DFT results

tetragonal Ga$_2$AgZr [P4/mmm, tetragonal] by DFT (PBEsol) => incompressibility 118 GPa
LaMgZn2Al2 [P-3m1] by DFT (PBEsol) => incompressibility 68 GPa
AlCoIrNi [Pmmm] by r2SCAN meta-GGA (remark: doubtful) => incompressibility 217 GPa
trigonal Sr$_2$SeI$_2$ [P$\bar{3}$m1, trigonal] by PET-OMAD-S+D3(BJ) (machine-learned potential) => incompressibility 25 GPa
orthorhombic Al$_4$Pd$_2$Au [Cmmm, orthorhombic] by DFT (PBEsol) => incompressibility 141 GPa
tetragonal Rh$_2$NbHf$_3$ [P4/mmm, tetragonal] by DFT (PBEsol) => incompressibility 173 GPa
orthorhombic CuSrBaAs$_2$ [Cmc2$_1$, orthorhombic] by r2SCAN meta-GGA (remark: doubtful: it relaxed to a cell whose proportions differ from the given one's by over 8%) => incompressibility 38 GPa
cubic Au$_7$V [Fm$\bar{3}$m, cubic] by DFT (PBEsol) => incompressibility 169 GPa
hexagonal RhSc$_6$P$_2$ [P$\bar{6}$2m, hexagonal] by PET-OMat-S (machine-learned potential) => incompressibility 86 GPa
BaCuBi [P-6m2] by DFT-LDA => incompressibility 49 GPa
tetragonal AgYOSe [P4/nmm, tetragonal] by DFT (PBEsol) => incompressibility 86 GPa
cubic ZnInTlMgF$_6$ [F$\bar{4}$3m, cubic] by PET-MAD-S 1.6 (machine-learned potential) => incompressibility 80 GPa
hexagonal VInSe$_2$ [P$\bar{6}$m2, hexagonal] by HSE06 hybrid DFT => incompressibility 52 GPa
hexagonal ruthenium monoboride (RuB) [P6$_3$/mmc, hexagonal] by DFT (PBEsol) => incompressibility 330 GPa [lab value: RuB (P-6m2): bulk modulus = 261 GPa (powder)]
monoclinic strontium gallate (SrGa$_2$O$_4$) [P2$_1$/m, monoclinic] by SevenNet-0 (machine-learned potential) => incompressibility 123 GPa
Al2AsSb [P3m1] by PET-MAD-S 1.6 (machine-learned potential) => incompressibility 59 GPa